formula & space group & case & method & remark & result & experimental value \\
\hline
WMo3Se2Te6 & Pm & Bi substituting for Te (site 5 of 6), 8.33% Bi & DFT-LDA & - & calculated widest gap near the Fermi level 0.664 eV; calculated gap between filled and empty levels 0.000 eV & - \\
In$_3$Al$_5$P$_6$As$_2$ & C2 & - & DFT (PBE) & - & mean electronic relative permittivity 9.557 & - \\
Si$_3$C$_2$Ge & C222$_1$ & - & PET-OMat-S (machine-learned potential) & - & shear modulus (Hill average) 109.4 GPa; Young's modulus (Hill average) 262.4 GPa; Poisson's ratio (Hill average) 0.199; Vickers hardness (empirical estimate) 16.52 GPa; longitudinal speed of sound in a polycrystal 8.863 km/s; transverse speed of sound in a polycrystal 5.433 km/s & - \\
PdZnAl4 & R-3m & - & DFT (PBEsol) & - & density of states within about 0.4 eV of the Fermi level 0.302 states/eV per atom & - \\
Cu$_5$Pd & C2/m & (100) surface plane, d$_{slab}$ = 6.3 Å & DFT (PBEsol) & - & work function 5.00 eV & - \\
Bi$_3$AgNa$_2$S$_6$ & P-1 & point defect Sb$_{Bi}$ (site 2 of 2), sublattice concentration 1/6 & DFT (PBE) & - & calculated widest gap near the Fermi level 0.896 eV; calculated gap between filled and empty levels 0.896 eV & - \\
WTa & Cmmm & (010) surface plane, d$_{slab}$ = 9.2 Å & DFT (PBE) & - & work function 4.76 eV & - \\
MnHf$_2$ & Fd-3m & point defect Mg$_{Mn}$, sublattice concentration 1/8 & DFT (PBEsol) & - & lattice constant a 11.98 Å; mean distance from the doped site to its 12 nearest neighbours 2.922 Å; change in volume per atom 3.094 % & - \\
LaGe$_2$TaO$_8$ & I-4m2 & - & DFT (PBEsol) & - & mean electron mass 0.43 electron masses & - \\
Sn2GeSe6 & C2/m & - & PBE+D3(BJ) & doubtful: the gap is so narrow that the bands may be crossed or inverted & calculated band gap 0.02 eV & - \\
yttrium niobate (YNbO$_4$) & P2/c & (010) surface plane, d$_{slab}$ = 10.8 Å & HSE06 hybrid DFT & - & calculated band gap 4.74 eV & bulk YNbO4 (C2/c): band gap 4.4 eV (transmittance) \\
Al$_2$GaAs$_3$ & P3m1 & - & DFT-LDA & doubtful: it includes the strain energy of another functional's geometry & energy of formation -0.41 eV per atom & - \\
ScYN$_2$ & P4/mmm & (110) surface plane, d$_{slab}$ = 16.5 Å & SevenNet-l3i5 (machine-learned potential) & - & surface energy 0.84 J/m² & - \\
Ni2GeSi & Pmn21 & (010) surface, 15.8 Å film & DFT (PBEsol) & - & work function 4.71 eV & - \\
Sn3GeSi2N8 & Pm & C substituting for N (site 2 of 8), 6.25% C & DFT (PBE) & - & calculated gap between filled and empty levels 0.725 eV & - \\
TiZr$_3$N$_4$ & P4/mmm & point defect C$_{N}$ (next to 1 Ti and 5 Zr), sublattice concentration 1/16 & PET-OMAD-S (machine-learned potential) & - & substitution energy 1.80 eV & - \\
α-quartz germanium dioxide & P3$_2$21 & neutral point defect V$_{Ge}$, Ge-rich limit, 27-atom supercell & DFT-LDA & - & defect formation energy 12.50 eV & - \\
hexagonal lanthanum oxide & - & point defect Sr$_{La}$, with 16.7% strontium & DFT (PBEsol) & - & largest spin moment on one atom 0.150 μB & - \\
NbMoS4 & Cm & sheet, 3 layers & r2SCAN meta-GGA & - & work function 6.23 eV & - \\
Fe2SeTe & P-6m2 & (11-20) surface, 8.0 Å film & PET-OMat-S (machine-learned potential) & - & surface energy 0.15 J/m² & - \\
SnGeSeTe & Cm & - & DFT (PBE) & - & calculated band gap 0.22 eV & - \\
TiNbTaHfO$_8$ & Cmm2 & - & DFT (PBE) & - & net moment 0.16 μB per atom & - \\
AlInGaPSb2 & C2221 & (110) surface, 11.5 Å film & DFT (PBEsol) & - & calculated smallest direct gap 0.720 eV & - \\
CoMnCaP$_2$ & I-4m2 & (100) surface plane, d$_{slab}$ = 7.6 Å & rev-vdW-DF2 & doubtful: it includes the strain energy of another functional's geometry & surface energy 2.04 J/m² & - \\
MoW$_2$Te$_2$S$_2$Se$_2$ & - & ultrathin sheet & WC & doubtful & hole mass (harmonic mean over directions) 0.492 m_e & - \\
VScC$_2$ & R-3m & (11-20) surface plane, d$_{slab}$ = 7.7 Å & WC & - & work function 3.63 eV & - \\
MoTiN$_2$ & P-3m1 & (10-10) surface plane, d$_{slab}$ = 9.8 Å & PET-MAD-S 1.6 (machine-learned potential) & - & surface energy 1.92 J/m² & - \\
Al$_2$NiRh & P4/mmm & (110) surface plane, d$_{slab}$ = 8.4 Å & DFT (PBE) & - & mean distance to the nearest neighbour 2.493 Å; distance between the film's outermost nuclei 6.426 Å; shortest distance between two atoms 2.423 Å & - \\
Ge$_2$SiC & P3m1 & neutral point defect Si$_{i}$, periodic cell with 36 atoms & GFN1-xTB (tight binding) & - & density of states within about 0.4 eV of the Fermi level 0.294 states/eV per atom & - \\
TiSiC$_2$ & P3m1 & neutral point defect Ti$_{Si}$ (site 4 of 4), 48-atom host supercell, chemical potentials taken from the elemental phases & DFT (PBEsol) & - & defect formation energy 0.07 eV & - \\
RuTiO$_4$ & Cmmm & point defect N$_{O}$ (next to 2 Ru and 1 Ti), with 25% nitrogen & r2SCAN meta-GGA & - & density of states within about 0.4 eV of the Fermi level 0.237 states/eV per atom & - \\
InSc$_3$N$_4$ & C2/m & - & DFT (PBE) & - & mean electron mass 0.37 electron masses & - \\